{"formula": "InGa4N3As2", "sg": "R3m, rhombohedral", "xc": "PET-OMAD-S (machine-learned potential)", "G_VRH [GPa]": 39.01, "Young's modulus (Voigt–Reuss–Hill average) [GPa]": 103.7, "C11 [GPa]": 148.2, "C12 [GPa]": 83.25, "C13 [GPa]": 59.98, "C33 [GPa]": 212.8}
{"formula": "wurtzite GaN", "sg": "P63mc, hexagonal", "lab value": "shear modulus = 120 GPa (isotropic average), Young's modulus = 308 GPa (single crystal), C11 = 390 GPa (wurtzite), C12 = 145 GPa (wurtzite), C13 = 106 GPa (wurtzite), C33 = 379 GPa (wurtzite)", "xc": "GGA-PBEsol", "G_VRH [GPa]": 105.0, "Young's modulus (Voigt–Reuss–Hill average) [GPa]": 265.0, "C11 [GPa]": 336.8, "C12 [GPa]": 124.9, "C13 [GPa]": 92.34, "C33 [GPa]": 375.3}
{"formula": "Cs2PbGeI6", "sg": "Fm-3m, cubic", "xc": "PET-OMat-S+D3(BJ) (machine-learned potential)", "G_VRH [GPa]": 9.72, "Young's modulus (Voigt–Reuss–Hill average) [GPa]": 25.05, "C11 [GPa]": 45.46, "C12 [GPa]": 6.90, "C44 [GPa]": 5.91, "Poisson's ratio from the Hill-averaged bulk and shear moduli": 0.289}
{"formula": "NbW5", "sg": "Cmmm", "xc": "PET-OMAD-S (machine-learned potential)", "G_VRH [GPa]": 106.1, "Young's modulus (Voigt–Reuss–Hill average) [GPa]": 281.3}
{"formula": "diamond cubic Si", "sg": "Fd-3m, cubic", "lab value": "shear modulus = 64.1 GPa, Young's modulus = 169 GPa (single crystal, bulk crystal), C11 = 165.7 GPa (single crystal, 298 K, adiabatic), C12 = 65.23 GPa (single crystal, 298 K), C44 = 79.6 GPa (single crystal, 298 K, adiabatic), Poisson's ratio = 0.22 (298 K)", "xc": "Tersoff (force field)", "G_VRH [GPa]": 57.13, "Young's modulus (Voigt–Reuss–Hill average) [GPa]": 143.8, "C11 [GPa]": 169.3, "C12 [GPa]": 64.15, "C44 [GPa]": 60.39, "Poisson's ratio from the Hill-averaged bulk and shear moduli": 0.258}
{"formula": "LaScHf2O7", "sg": "C2/c, monoclinic", "case": "C2 order with 33% unlike pairs", "xc": "SevenNet-0 (machine-learned potential)", "G_VRH [GPa]": 25.65, "Young's modulus (Voigt–Reuss–Hill average) [GPa]": 71.17, "highest zone-center phonon frequency of the computed cell [cm^-1]": 835.2, "energy per atom referenced to the C2-ordered phase with 100% unlike pairs [meV per atom]": 30.83, "Poisson's ratio from the Hill-averaged bulk and shear moduli": 0.387, "longitudinal sound speed in the polycrystalline material [km s⁻¹]": 4.843}
{"formula": "BeVN2", "sg": "P63/mmc, hexagonal", "xc": "MACE-MPA-0 (machine-learned potential)", "G_VRH [GPa]": 91.84, "Young's modulus (Voigt–Reuss–Hill average) [GPa]": 245.3, "C11 [GPa]": 428.6, "C12 [GPa]": 290.7, "C13 [GPa]": 77.73, "C33 [GPa]": 501.5}
{"formula": "bcc Fe", "sg": "Im-3m", "case": "started as bcc", "lab value": "shear modulus = 80 GPa (average value for common material), Young's modulus = 210 GPa (welded), Poisson's ratio = 0.291 (isotropic-solid value), longitudinal speed of sound = 5950 m/s (298 K, electrolytic iron), transverse speed of sound = 3224 m/s (293 K, soft iron)", "xc": "MEAM (force field)", "G_VRH [GPa]": 86.81, "Young's modulus (Voigt–Reuss–Hill average) [GPa]": 223.2, "structural energy difference ΔE relative to the hcp phase [meV per atom]": -29.29, "Poisson's ratio from the Hill-averaged bulk and shear moduli": 0.285, "longitudinal sound speed in the polycrystalline material [km s⁻¹]": 6.051, "transverse elastic wave velocity in the polycrystal [km s⁻¹]": 3.315}
{"formula": "wurtzite GaAs", "sg": "P63mc, hexagonal", "lab value": "GaAs (F-43m): Young's modulus = 116 GPa, Knoop hardness = 750 kgf/mm², or 7.35 GPa (50 g load); GaAs (phase not stated): shear modulus = 46.6 GPa (isotropic average); GaAs (sphalerite, F-43m): Poisson's ratio = 0.29", "xc": "LDA", "G_VRH [GPa]": 43.77, "Young's modulus (Voigt–Reuss–Hill average) [GPa]": 110.1, "relative energy vs. the sphalerite-type polymorph [meV per atom]": 11.74, "Poisson's ratio from the Hill-averaged bulk and shear moduli": 0.258, "Vickers hardness (empirical model) [GPa]": 6.609}
{"formula": "ordered Cd0.5Hg0.5BeSe2", "sg": "P3m1, trigonal", "xc": "PET-OMat-S (machine-learned potential)", "G_VRH [GPa]": 23.65, "Young's modulus (Voigt–Reuss–Hill average) [GPa]": 61.77, "C11 [GPa]": 74.45, "C12 [GPa]": 35.71, "C13 [GPa]": 35.57, "C33 [GPa]": 126.6}
{"formula": "ordered W0.75Mo0.25B2", "sg": "P3m1, trigonal", "xc": "MACE-MPA-0 (machine-learned potential)", "G_VRH [GPa]": 193.7, "Young's modulus (Voigt–Reuss–Hill average) [GPa]": 486.6, "C11 [GPa]": 614.0, "C12 [GPa]": 159.7, "C13 [GPa]": 211.8, "C33 [GPa]": 602.1}
{"formula": "Li2YTe2F", "sg": "Cmmm", "xc": "PET-MAD-S 1.6 (machine-learned potential)", "G_VRH [GPa]": 23.88, "Young's modulus (Voigt–Reuss–Hill average) [GPa]": 60.39, "Poisson's ratio from the Hill-averaged bulk and shear moduli": 0.264, "longitudinal sound speed in the polycrystalline material [km s⁻¹]": 4.380, "transverse elastic wave velocity in the polycrystal [km s⁻¹]": 2.479, "θD from the mean sound velocity [K]": 274.1}
{"formula": "Mg2Co3Cu3C2", "sg": "P-4m2, tetragonal", "xc": "MACE-MPA-0 (machine-learned potential)", "G_VRH [GPa]": 59.85, "Young's modulus (Voigt–Reuss–Hill average) [GPa]": 159.7, "C11 [GPa]": 284.0, "C12 [GPa]": 101.8, "C13 [GPa]": 99.89, "C33 [GPa]": 273.3}
{"formula": "ordered Ga0.5In0.5P0.5Sb0.5", "sg": "Pmm2, orthorhombic", "xc": "GGA-PBE", "G_VRH [GPa]": 28.77, "Young's modulus (Voigt–Reuss–Hill average) [GPa]": 72.51, "Poisson's ratio from the Hill-averaged bulk and shear moduli": 0.260, "Vickers hardness (empirical model) [GPa]": 4.344, "longitudinal sound speed in the polycrystalline material [km s⁻¹]": 4.222, "transverse elastic wave velocity in the polycrystal [km s⁻¹]": 2.403}
{"formula": "In3BP4", "sg": "P-43m", "xc": "PET-OMat-S (machine-learned potential)", "G_VRH [GPa]": 39.50, "Young's modulus (Voigt–Reuss–Hill average) [GPa]": 100.6, "C11 [GPa]": 111.3, "C12 [GPa]": 55.04, "C44 [GPa]": 49.58, "Poisson's ratio from the Hill-averaged bulk and shear moduli": 0.273}
{"formula": "zinc-blende AlP", "sg": "F-43m", "xc": "GFN1-xTB (tight binding)", "G_VRH [GPa]": 37.88, "Young's modulus (Voigt–Reuss–Hill average) [GPa]": 96.22, "C11 [GPa]": 103.1, "C12 [GPa]": 53.10, "C44 [GPa]": 50.02, "Poisson's ratio from the Hill-averaged bulk and shear moduli": 0.270}
{"formula": "CoPt", "sg": "Pm-3m, cubic", "lab value": "CoPt (phase not stated): Young's modulus = 196.13 GPa (tempered after quenching, partly ordered)", "xc": "EAM (force field)", "remark": "doubtful: the cell is unstable against strain in DFT", "G_VRH [GPa]": 40.97, "Young's modulus (Voigt–Reuss–Hill average) [GPa]": 116.1, "Poisson's ratio from the Hill-averaged bulk and shear moduli": 0.417}
{"formula": "α-cristobalite SiO2", "lab value": "shear modulus = 39.1 GPa (α-cristobalite, 298 K, isotropic average), Young's modulus = 65 GPa (low cristobalite, 296 K), C11 = 59.4 GPa (Brillouin scattering), C12 = 3.8 GPa (Brillouin scattering), C13 = -4.4 GPa (Brillouin scattering)", "xc": "GGA-PBEsol", "G_VRH [GPa]": 39.76, "Young's modulus (Voigt–Reuss–Hill average) [GPa]": 61.28, "C11 [GPa]": 52.38, "C12 [GPa]": 3.07, "C13 [GPa]": -7.09}
{"formula": "AgGaO2", "sg": "R-3m, rhombohedral", "case": "on the lattice of AgInO2", "xc": "GGA-PBEsol", "G_VRH [GPa]": 18.79, "Young's modulus (Voigt–Reuss–Hill average) [GPa]": 50.42, "C11 [GPa]": 63.12, "C12 [GPa]": 46.41, "C13 [GPa]": 18.55, "C33 [GPa]": 217.1}
{"formula": "Zn5HgS6", "sg": "P3m1, trigonal", "xc": "PET-OMat-S (machine-learned potential)", "G_VRH [GPa]": 30.78, "Young's modulus (Voigt–Reuss–Hill average) [GPa]": 79.74, "C11 [GPa]": 102.7, "C12 [GPa]": 45.85, "C13 [GPa]": 39.61, "C33 [GPa]": 130.6}
{"formula": "RuNiAg2", "sg": "R3m, rhombohedral", "xc": "MACE-MPA-0 (machine-learned potential)", "G_VRH [GPa]": 47.64, "Young's modulus (Voigt–Reuss–Hill average) [GPa]": 127.6, "C11 [GPa]": 240.2, "C12 [GPa]": 112.2, "C13 [GPa]": 73.09, "C33 [GPa]": 203.0}
{"formula": "Sc2GeSiO7", "sg": "Cm, monoclinic", "xc": "SevenNet-l3i5 (machine-learned potential)", "G_VRH [GPa]": 59.58, "Young's modulus (Voigt–Reuss–Hill average) [GPa]": 157.5, "Poisson's ratio from the Hill-averaged bulk and shear moduli": 0.322, "longitudinal sound speed in the polycrystalline material [km s⁻¹]": 7.819, "transverse elastic wave velocity in the polycrystal [km s⁻¹]": 4.009, "θD from the mean sound velocity [K]": 578.8}
{"formula": "ordered GaP0.125As0.75Sb0.125", "sg": "Pmm2, orthorhombic", "xc": "PET-OMAD-S (machine-learned potential)", "G_VRH [GPa]": 37.55, "Young's modulus (Voigt–Reuss–Hill average) [GPa]": 93.88}
{"formula": "B2 ZrRu", "sg": "Pm-3m", "xc": "MACE-MPA-0 (machine-learned potential)", "G_VRH [GPa]": 73.69, "Young's modulus (Voigt–Reuss–Hill average) [GPa]": 195.9, "C11 [GPa]": 334.7, "C12 [GPa]": 118.9, "C44 [GPa]": 56.85}
{"formula": "Li2InPb", "sg": "Fm-3m, cubic", "xc": "GGA-PBE", "G_VRH [GPa]": 14.49, "Young's modulus (Voigt–Reuss–Hill average) [GPa]": 37.96, "C11 [GPa]": 42.81, "C12 [GPa]": 28.65, "C44 [GPa]": 23.30, "Poisson's ratio from the Hill-averaged bulk and shear moduli": 0.310}
{"formula": "trigonal Te", "sg": "P3121", "lab value": "shear modulus = 16.7 GPa (A8), Young's modulus = 41.2 GPa (291 K), C11 = 32.6 GPa (at room temperature, on a single crystal), C12 = 9 GPa (single crystal, 293 K, ultrasonic), C13 = 25.7 GPa (single crystal)", "xc": "r2SCAN+D4", "G_VRH [GPa]": 14.90, "Young's modulus (Voigt–Reuss–Hill average) [GPa]": 36.30, "C11 [GPa]": 29.13, "C12 [GPa]": 7.04, "C13 [GPa]": 21.18}
{"formula": "Fe4CoNi5", "sg": "P4/mmm", "xc": "EAM (force field)", "G_VRH [GPa]": 58.10, "Young's modulus (Voigt–Reuss–Hill average) [GPa]": 154.0, "C11 [GPa]": 267.2, "C12 [GPa]": 44.03, "C13 [GPa]": 129.9, "C33 [GPa]": 180.1}
{"formula": "rutile VO2", "xc": "r²SCAN", "G_VRH [GPa]": 123.9, "Young's modulus (Voigt–Reuss–Hill average) [GPa]": 318.0, "C11 [GPa]": 323.8, "C12 [GPa]": 232.2, "C13 [GPa]": 151.7, "C33 [GPa]": 486.5}
{"formula": "YSc2AlN4", "sg": "I4/mmm, tetragonal", "xc": "SevenNet-l3i5 (machine-learned potential)", "G_VRH [GPa]": 120.3, "Young's modulus (Voigt–Reuss–Hill average) [GPa]": 296.6, "C11 [GPa]": 312.8, "C12 [GPa]": 92.98, "C13 [GPa]": 114.5, "C33 [GPa]": 413.0}
{"formula": "WSiC2", "sg": "P-4m2", "xc": "MACE-MPA-0 (machine-learned potential)", "G_VRH [GPa]": 69.54, "Young's modulus (Voigt–Reuss–Hill average) [GPa]": 186.8, "C11 [GPa]": 306.9, "C12 [GPa]": 115.0, "C13 [GPa]": 156.9, "C33 [GPa]": 323.6}
{"formula": "ordered In0.75Ga0.25Sb0.75As0.25", "sg": "Amm2, orthorhombic", "xc": "PET-OMAD-S (machine-learned potential)", "G_VRH [GPa]": 21.06, "Young's modulus (Voigt–Reuss–Hill average) [GPa]": 54.43, "Poisson's ratio from the Hill-averaged bulk and shear moduli": 0.292, "Vickers hardness (empirical model) [GPa]": 3.180, "longitudinal sound speed in the polycrystalline material [km s⁻¹]": 3.572, "transverse elastic wave velocity in the polycrystal [km s⁻¹]": 1.935}
{"formula": "BAl3P2As2", "sg": "Pmm2, orthorhombic", "xc": "GFN1-xTB (tight binding)", "G_VRH [GPa]": 38.46, "Young's modulus (Voigt–Reuss–Hill average) [GPa]": 100.0, "Poisson's ratio from the Hill-averaged bulk and shear moduli": 0.300, "Vickers hardness (empirical model) [GPa]": 5.808, "longitudinal sound speed in the polycrystalline material [km s⁻¹]": 6.391, "transverse elastic wave velocity in the polycrystal [km s⁻¹]": 3.413}